Computed values

PET-OMat-S (machine-learned potential) run on Fe2CoPd [Cmmm] finished: min. optical phonon freq. at Γ (imag. as negative) = 89.63 1/cm
DFT (PBEsol) run on Al3InSb4 [Pm-3m] finished: volume per atom = 24 A^3/atom
PBEsol+D3 run on 2H-AlAuO₂ finished: volume per atom = 11 A^3/atom
DFT (PBE) run on ordered ZnSn₀.₅Si₀.₅O₃ [R3, no. 146], -1.2% biaxial strain in the (0001) plane finished: electron effective mass m* = 0.25 m₀
DFT (PBEsol) run on Ruddlesden-Popper MnO₄Sr₂, +1% uniaxial strain along [110] finished: orientationally averaged effective hole mass (harmonic average) = 1.943 m₀, maximum local spin moment = 2.540 μ_B, E_strain = 0.785 meV/atom, stress along the uniaxial loading direction (positive for tension) = 2.224 GPa [expt.: unstrained MnO4Sr2 (K2NiF4 type, I4/mmm): ordered moment 2.42 μB (for Mn, along c, neutron diffraction)]
PBEsol+D3(BJ) run on BiS₃Sb, free-standing 2D crystal finished: electron effective mass m* = 0.15 m₀
DFT (PBEsol) run on ordered Si₀.₂₅Ge₁.₇₅Mo [Pm, no. 6], +1% biaxial strain in the (001) plane finished: d_max from Si to its first coordination shell = 2.675 Å, lattice strain perpendicular to the (001) planes = -0.509 %
PET-OMat-S+D3(BJ) (machine-learned potential) run on tetradymite-type Sb2SeTe2 [R-3m], +0.8% biaxial strain in the (0001) plane (remark: without LO-TO splitting) finished: highest-frequency Γ mode without LO–TO splitting = 176 1/cm [expt.: unstrained Sb2SeTe2 (rhombohedral tetradymite-type, R-3m): highest zone-centre phonon 168 cm⁻¹ (300 K, polarised micro-Raman)]
DFT (PBE) run on ordered CoGe₀.₄Si₀.₆ [P4/mmm, no. 123], +1% biaxial strain in the (001) plane, other dimensions held finished: near-Fermi-level density of states (DOS, window half-width ≈ 0.2 eV) = 0.599 states/eV per atom, spin polarization near the Fermi level = -30.03 %, maximum local spin moment = 0.689 μ_B, E_strain = 2.646 meV/atom, average in-plane stress (tensile positive) = 3.651 GPa
DFT-LDA run on BCMn [P6̄m2, no. 187] finished: volume per atom = 8 A^3/atom
DFT (PBE) run on CCaO₃ [Pnma, no. 62], +1.6% biaxial strain in the (001) plane finished: electron effective mass m* = 1.46 m₀
DFT-LDA run on wurtzite GaSb finished: compression modulus = 53 GPa [expt.: GaSb (F-43m): bulk modulus 56.4 GPa (single crystal, 298 K, from single-crystal elastic constants)]
DFT (PBEsol) run on HgZnO2 [P3m1] finished: volume per atom = 14 A^3/atom
DFT (r2SCAN) run on GeCSi6 [Cm] finished: near-Fermi-level density of states (DOS, window half-width ≈ 0.2 eV) = 0.028 states/eV per atom
DFT (PBEsol) run on ordered Cd₀.₅Zn₀.₅Se [P3m1, no. 156] finished: density ρ = 5.519 g cm⁻³, mean nearest-neighbor separation = 2.509 Å, unit cell dimension a = 4.128 Å, unit-cell parameter c = 13.69 Å, mean Se-site bond distance (CN = 4) = 2.544 Å
SevenNet-l3i5 (machine-learned potential) run on S₂Zr [P4₂/nmc, no. 137] finished: volume per atom = 21 A^3/atom